Simulation summary

According to anisotropic Eliashberg theory in r²SCAN, Ti₃ZnC₂ MAX phase has a T_c (anisotropic Eliashberg, r2SCAN, any SOC correction included) of 0.3 K.
According to r2SCAN, iridium hafnium silicide (Ir₂HfSi) [#62] has a density of 15.98 g cm⁻³, a decomposition energy ΔE_d (compound minus competing phases) of 38 meV atom⁻¹, an E_coh per atom of 7.30 eV/atom and a Fermi-level density of states of 0.54 per eV per atom.
At the r2SCAN level, intermetallic TcIr₃Al₄ [#47] shows an E_form of -0.91 eV/atom.
At the r2SCAN level, potassium zirconium oxide (K₂Zr₂O₅) [#52] shows an atomic volume of 15.3 Å³ per atom. In experiments on it, the volume is 15.36 Å³/atom (diffraction).
According to r2SCAN, NbN [Fm-3m] has a bulk modulus of 325 GPa. In the lab, it shows a bulk modulus of 348 GPa.
At the phonons at Γ and the response to a field (r²SCAN+rVV10) level, cesium thallium telluride (CsTlTe₅) [#63] shows a total (electronic + ionic) dielectric constant passed to AMSET of 43.5 and an effective POP energy of 10 meV.
According to the Bethe-Salpeter equation for an X-ray absorption spectrum (on r²SCAN's bands), SbF₃ [#40] (remark: at one of F's 2 sites) has a Bethe–Salpeter F 1s photoabsorption cross section at the lowest-energy peak of 1.33 Mb.
At the AMSET (on r²SCAN's bands) level, Zn₃TeSe₂ [#9] (wavelength: 580, thickness: 500, diameter: 5, bias: 0, gap: G0W0, bands: semilocal) shows a μ_e in the photodiode of 549.9 cm²/Vs and a photodiode hole mobility μ_h of 48.2 cm²/Vs.
According to r2SCAN, BaPdAs2 [Cmcm] has a density of 6.92 g cm⁻³, a decomposition energy ΔE_d (compound minus competing phases) of -18 meV atom⁻¹, an E_coh per atom of 3.89 eV/atom and a Fermi-level density of states of 0.30 per eV per atom.
According to r²SCAN+rVV10, the (100) surface of Li2BeI4 [Pnma] has an ionization potential (IP) of 6.79 eV.
According to r²SCAN+U, with HSE06's ε∞, potassium gadolinium copper oxide (KGdCuO₃) [#12] has a static dielectric constant of 11.3.
According to HSE06, Cu₂MgSiTeS₃ [#8] has a calculated E_g^dir of 2.22 eV.